Q: What does SevenNet-0 (machine-learned potential) give for manganese(II) selenide [No. 119] ((110)-plane biaxial strain: -3.6%) (remark: doubtful)?
A: The average volume per atom is 25.8 Å³/atom.
In the lab, unstrained MnSe (P63mc) shows a volume of 24.70 Å³/atom (diffraction).

Q: What does r2SCAN+rVV10 give for PVO3 [P4mm] (at 5 GPa)?
A: The net magnetization is 0.25 μB/atom.

Q: What does HSE06@PBE give for Mg2CdZnS4 [No. 121] ((001)-plane biaxial strain: +2.4%)?
A: The calculated band gap is 3.12 eV.

Task: estimate the PBE result for Li2TaNbO6 [No. 83].
Answer: electron effective mass m* 0.46 m_0

Task: estimate the GW (G₀W₀@PBE) result for periclase (magnesia) (P = 5 GPa).
Answer: calculated direct gap E_g,dir 7.540 eV
When MgO (Fm-3m) at ambient pressure is measured, the band gap is 7.8 eV.

Task: estimate the rev-vdW-DF2 result for Hf2Zr3S7Se3 [No. 156] ((0001)-plane biaxial strain: -1.5%).
Answer: lattice parameter along the a axis 3.618 Å, c lattice constant 29.78 Å, mass per unit volume 5.372 g/cm3, average nearest-neighbor distance 2.571 Å, shortest Se–neighbor distance in the first coordination shell 2.663 Å and distance from Se to its farthest first-shell neighbor 2.683 Å

Q: What does PBE give for L12 FeNi3 [No. 221]?
A: The N(E) within ~0.2 eV of E_F is 0.766 states/eV per atom, the spin polarization ratio near the Fermi energy is -60.84 % and the maximum local spin moment is 2.900 μ_B.
In the lab, it shows an ordered moment of 2.97 μB (Cu3Au type (L1_2), for Fe, 298 K, neutron diffraction and magnetization).

Q: What does PBEsol give for NiAs-type titanium arsenide ((0001)-plane biaxial strain: +1.6%)?
A: The average volume per atom is 17.4 Å³/atom.

Task: estimate the PBE result for ScInSi2O7 [C2].
Answer: average volume per atom 12.1 Å³/atom

Q: What does r2SCAN give for ZrTa3Nb4N8 [P3m1] (at 3 GPa)?
A: The lattice parameter along the a axis is 2.975 Å, the c lattice constant is 22.33 Å, the mass per unit volume is 10.84 g/cm3, the average nearest-neighbor distance is 2.201 Å, the shortest Nb–neighbor distance in the first coordination shell is 2.171 Å and the distance from Nb to its farthest first-shell neighbor is 2.225 Å.

Q: What does PBE+D3(BJ) give for Ga4AlSbAs4 [No. 119] (remark: doubtful: it includes the strain energy of another functional's geometry)?
A: The enthalpy of formation is -0.27 eV atom⁻¹.

Q: What does PBEsol give for HfGeSi2O8 [No. 71]?
A: The calculated band gap is 2.51 eV.

Task: estimate the GFN1-xTB (tight binding) result for Ti5SiN8 [No. 216] ((001)-plane biaxial strain: -2%).
Answer: strain energy 6.725 meV atom⁻¹ and mean in-plane stress σ_∥ (positive = tensile) -6.091 GPa

Q: What does PBE give for PbSiGe2 [No. 6] (67% unlike-species pairs, P1 ordering)?
A: The average volume per atom is 27.1 Å³/atom.

Q: What does HSE06@PBE give for a sheet of SnSSe (remark: doubtful)?
A: The ionisation energy is 6.88 eV.

Task: estimate the PBEsol result for Ba2ZrTiO6 [No. 225] ((001)-plane biaxial strain: +1.5%).
Answer: average volume per atom 13.8 Å³/atom